Computed values

[PBEsol] tetragonal TiIrAl (space group I4mm): bulk modulus = 177 GPa
[TASK] TiNiSi (space group F-43m), +2.4% uniaxial strain along [001] (remark: doubtful): mean electron mass = 0.97 electron masses
[PBEsol] trigonal BeHgZnTe₃ (space group P3m1): mean electron mass = 0.06 electron masses
[LDA] lithium niobite (LiNbO₂), +0.75% (0001) biaxial strain: energy relative to the unstrained cell = 1.738 meV/atom, mean in-plane stress, positive in tension = 4.258 GPa
[PW91] rock-salt RbCl (space group Fm-3m): hole mass (harmonic mean over directions) = 1.708 m_e
[r²SCAN] T2-MgAl₂C₂, under 4 GPa: hole mass (harmonic mean over directions) = 0.604 m_e
[PBEsol] TiMo (space group Cmme): volume = 15.8 Å³ per atom
[PBEsol] rhombohedral BAl₃As₄ (space group R3m): shear modulus (Hill average) = 43.65 GPa, Young's modulus (Hill average) = 110.6 GPa, elastic constant C11 = 135.8 GPa, elastic constant C12 = 47.03 GPa, elastic constant C13 = 43.32 GPa
[PET-MAD-S 1.6 (machine-learned potential)] fcc Ca (space group Fm3̄m): volume = 43.1 Å³ per atom [measured: volume = 43.34 Å³/atom (diffraction)]
[HSE06@PBE] cubic CsAu (space group Pm3̄m): computed band gap = 0.99 eV [measured: optical gap = 2.6 eV (optical absorption)]
[PBEsol] wurtzite AlN (space group P6₃mc), ε_[112̄0] = -2.25%, uniaxial: shear modulus (Hill average) = 119.8 GPa, Young's modulus (Hill average) = 302.3 GPa, energy relative to the unstrained cell = 5.518 meV/atom, uniaxial stress, positive in tension = -7.536 GPa, Poisson's ratio (Hill average) = 0.262 [measured: unstrained AlN (P63mc): shear modulus = 130 GPa (polycrystal, ultrasonic), Young's modulus = 345 GPa (298 K), Poisson's ratio = 0.26]
[PBEsol] blue gold (AuIn₂), under 1 GPa: lattice constant a = 6.496 Å, density = 10.34 g/cm³, mean distance to the nearest neighbour = 2.813 Å, shortest distance from In to its first shell of neighbours = 2.813 Å, longest distance from In to its first shell of neighbours = 2.813 Å, change in volume = -1.255 % [measured: AuIn2 (Fm-3m) at ambient pressure: density = 10.3 g/cm³; AuIn2 (Fm-3m) at ambient pressure: a = 6.502 Å (diffraction)]
[PET-OMAD-S (machine-learned potential)] defect chalcopyrite HgGa₂Te₄: elastic constant C44 = 25.37 GPa, Poisson's ratio (Hill average) = 0.253, longitudinal speed of sound in a polycrystal = 2.838 km/s, transverse speed of sound in a polycrystal = 1.631 km/s, elastic Debye temperature = 171.3 K
[r²SCAN] Heusler HfPd2Al (space group Fm-3m), at 4 GPa: density of states within about 0.2 eV of the Fermi level = 0.546 states/eV per atom, mean Fermi velocity = 4.901 10⁵ m/s
[PBEsol] K4IBr3 (space group Pm-3m): bulk modulus = 14 GPa
[PBE] 3C-SiC (space group F4̄3m), ε_biax = +1% in the (001) plane, all other strains zero: hole mass (harmonic mean over directions) = 0.482 m_e, energy relative to the unstrained cell = 3.094 meV/atom, mean in-plane stress, positive in tension = 4.908 GPa [measured: unstrained SiC (3C, F-43m): hole mass = 0.45 m_e]
[LDA] Ga2AlP3 (space group I-4m2) (remark: doubtful): mean electron mass = 0.35 electron masses
[SevenNet-l3i5 (machine-learned potential)] Pt2CuAl (space group I-4m2): lowest optical phonon at the zone centre (negative if imaginary) = 76.04 cm⁻¹
[r²SCAN] fluorite-type NbH₂, ε_[001] = -2.4%, uniaxial: volume = 7.8 Å³ per atom [measured: unstrained NbH2 (Fm-3m): volume = 7.92 Å³/atom (diffraction)]
[vdW-DF-cx] NiAs-type SnCu (space group P63/mmc), at 6 GPa: volume = 17.8 Å³ per atom [measured: SnCu (P63/mmc) at ambient pressure: volume = 19.33 Å³/atom (diffraction)]
[PBEsol] Cu3Au-type AuAg₃: Poisson's ratio (Hill average) = 0.376, longitudinal speed of sound in a polycrystal = 3.726 km/s, transverse speed of sound in a polycrystal = 1.664 km/s, elastic Debye temperature = 218.7 K
[PBEsol] trigonal AuPd₂In (space group P3m1): bulk modulus = 142 GPa
[PBE] zinc blende BN: shear modulus (Hill average) = 382.2 GPa, Young's modulus (Hill average) = 855.5 GPa, elastic constant C11 = 781.6 GPa, elastic constant C12 = 170.9 GPa, elastic constant C44 = 444.1 GPa [measured: shear modulus = 405 GPa (cubic, polycrystal, 298 K), Young's modulus = 900 GPa (cubic), C11 = 820 GPa (cubic (c-BN)), C12 = 190 GPa (cubic (c-BN)), C44 = 480 GPa]
[PBE] rock salt CaS: hole mass (harmonic mean over directions) = 0.492 m_e